First-principles data

* tetragonal Zr₂Pt₂GaAs [I4̄2d]: HISS theoretical band gap Eg 1.52 eV
* MgZn2S2Te [Imm2], -2.4% uniaxial strain along [100]: DFT-HSE06 theoretical band gap Eg 1.87 eV
* trigonal Sc₃GaAl₂N₆ [P3̄m1], constrained to the Sc₃InAl₂N₆ lattice: WC theoretical band gap Eg 0.97 eV
* cubic HfRhAs [F4̄3m], constrained to the TiRhAs lattice: DFT-HSE06 theoretical band gap Eg 1.77 eV
* cubic PbS₂ [Pa3̄]: DFT-HSE06 theoretical band gap Eg 1.49 eV
* BaSr2NiSi2O8 [P-3m1]: DFT-r2SCAN theoretical band gap Eg 3.07 eV
* Sr2AlIn3 [Cm]: DFT-HSE06 theoretical band gap Eg 0.00 eV
* GaSeI [P21/m]: rVV10 theoretical band gap Eg 0.48 eV
* 8H-SiC: DFT-PBEsol theoretical band gap Eg 1.66 eV; vs expt.: band gap = 2.86 eV (8H, indirect, exciton gap)
* PdIrGe [P63mc]: MS1 theoretical band gap Eg 0.00 eV
* Ni3In [P63/mmc], +3% biaxial strain in the (11-20) plane: N12 theoretical band gap Eg 0.00 eV; vs expt.: unstrained Ni3In (P63/mmc): band gap = 0 eV (a metal, no gap)
* Sr2AuAs [R3m]: DFT-r2SCAN theoretical band gap Eg 0.47 eV